Simulation summary

Within optB88-vdW, Ta2O5 in C2/m (-1% biaxial strain parallel to (001)) is found to have a computed band gap of 2.12 eV. Measurements on unstrained Ta2O5 (phase not stated) find a band gap of 3.9 eV.

ordered In0.5Ga0.25Al0.25N in Aem2 was studied in HSE06@PBE, where its computed band gap equals 1.82 eV.

Within PBE+D3(BJ), ordered ZrW0.5Mo0.5S4 in P3m1 (at a pressure of 1 GPa) is found to have a computed band gap of 0.00 eV.

Within PBE, a freestanding sheet of TaOBrI (remark: doubtful) is found to have a computed band gap of 0.95 eV.

Within LDA, PbTiO3 in P4mm is found to have a computed band gap of 1.49 eV.

β-pyrochlore RbOs2O6 (-1.5% biaxial strain parallel to (001)) was studied in PBEsol, where its computed band gap equals 0.00 eV. When unstrained RbOs2O6 (Fd-3m) is measured, the band gap is 0 eV (a metal, no gap).

Ti2VCN2 in C2/m (-0.5% biaxial strain parallel to (100)) was studied in PW91, where its computed band gap equals 0.00 eV.

Within optB86b-vdW, NaCuO in I4/mmm (-3.6% biaxial strain in the (001) plane, other dimensions held) is found to have a computed band gap of 1.35 eV.

ordered Cd0.75Hg0.25Te in Pm was studied in HSE06@PBE, where its computed band gap equals 0.87 eV. Measurements on Cd0.75Hg0.25Te (alloy, F-43m) find an optical gap of 1.03 eV (film, electrodeposited, annealed at 300 C, optical absorption).

Ge3Si3N8 in R3 was studied in GLLB-SC, where its computed band gap equals 4.82 eV.

Within r²SCAN, ordered In0.5Ga0.5As in R-3m (at the lattice parameters of InGaP2) is found to have a computed band gap of 0.00 eV. When In0.5Ga0.5As (alloy, F-43m) is measured, the band gap is 0.72 eV (polycrystal, 300 K, direct, n = 5e16 to 2.5e18 cm-3, photoconductivity).

Nb8AsP7 in C2 (+0.75% biaxial strain in the (001) plane) was studied in PBE, where its computed band gap equals 0.00 eV.

EuSrAsI in R3m (strained +2.25% in shear between [1-100] and [0001]) was studied in PBEsol, where its computed band gap equals 0.00 eV.

MoSiC2 in P63mc (-1% [0001] uniaxial strain) was studied in PBEsol, where its computed band gap equals 0.00 eV.

RbF in P63/mmc was studied in GW (G0W0 from PBE), where its computed band gap equals 8.12 eV. Experiment gives RbF (rock salt, Fm-3m) a band gap of 10.3 eV (mostly low-temperature values).

Within r²SCAN, GaN in P63/mmc is found to have a computed band gap of 1.56 eV. Experimentally, GaN (wurtzite, P63mc) has a band gap of 3.39 eV (298 K).

Within AM05, KNi2Se2 in I4/mmm (+1% biaxial strain parallel to (001)) is found to have a computed band gap of 0.00 eV. Experimentally, unstrained KNi2Se2 (I4/mmm) has a band gap of 0 eV (a metal, no gap).

Sr2CdFeO4 in I4/mmm was studied in BLYP, where its computed band gap equals 0.00 eV.

Within HSE06, a freestanding sheet of CrCl3 is found to have a computed band gap of 3.88 eV.

Ir2GaSb in P-6m2 was studied in PBEsol, where its computed band gap equals 0.00 eV.

Within LDA (VWN), NiO in P42/mmc (+2% [100] uniaxial strain) is found to have a computed band gap of 0.00 eV. Measurements on unstrained NiO (NaCl type, Fm-3m) find a band gap of 4.0 eV.

Within PBEsol, Ta3Mo3C4Si2 in P-3m1 is found to have a computed band gap of 0.00 eV.

Within GLLB-SC, ordered Mg0.5Zn0.5Se0.25Te0.75 in Pm is found to have a computed band gap of 1.64 eV.

Within GFN1-xTB (tight binding), ordered Ge2.5Si1.5C in R3m (-1.5% biaxial strain parallel to (0001)) is found to have a computed band gap of 0.00 eV.

SnNCl in P3m1 (uniaxial [1-100] strain of -3%, laterally clamped) was studied in PBE+D3(BJ), where its computed band gap equals 1.10 eV.

InAg7O4 in P2/m was studied in PBEsol, where its computed band gap equals 0.28 eV.

Within r²SCAN, ordered Si0.875Ge0.125 in P-43m is found to have a computed band gap of 0.59 eV.

Within PBEsol, AgTlSe2 in I-4m2 (at the lattice parameters of AgTlTe2) is found to have a computed band gap of 0.00 eV. In the lab, unstrained AgTlSe2 (phase not stated) shows a band gap of 0.72 eV.

Within HSE03, Pb2ZrTiO6 in Pmm2 (-0.5% biaxial strain in the (001) plane) is found to have a computed band gap of 3.36 eV.

Within r²SCAN, TaN in I41md (+2% biaxial strain in the (001) plane) is found to have a computed band gap of 0.84 eV. Measurements on unstrained TaN (ε, hexagonal, P-62m) find a band gap of 0 eV (a metal, no gap).

Within r²SCAN, ordered Hf0.25Ti0.75Si0.5Ge0.5 in Pmmm is found to have a computed band gap of 0.00 eV.

Within HSE06+D3(BJ), CaCuF3 in P2/m is found to have a computed band gap of 3.88 eV.